spinel Ti2ZnO4, (111) in-plane biaxial strain of -2% by SOGGA => density of states within about 0.4 eV of the Fermi level 0.551 states/eV per atom
Fe3LaSr2O9 (P-3m1) by vdW-DF-cx => density of states within about 0.4 eV of the Fermi level 0.329 states/eV per atom, spin polarisation near the Fermi level -46.78 %, largest spin moment on one atom 2.823 μB; vs experiment: Fe3LaSr2O9 (P-3c1): ordered moment 2.53 μB (for Fe, 5 K, neutron powder diffraction)
PbPt10Ge (Pmmm) by HSE06 => density of states within about 0.4 eV of the Fermi level 0.565 states/eV per atom
Ca2CrO4 (I4/mmm), spins alternating (001) planes by PBEsol => density of states within about 0.4 eV of the Fermi level 0.309 states/eV per atom, largest spin moment on one atom 1.609 μB, energy relative to the ferromagnetic start -7.59 meV per Cr atom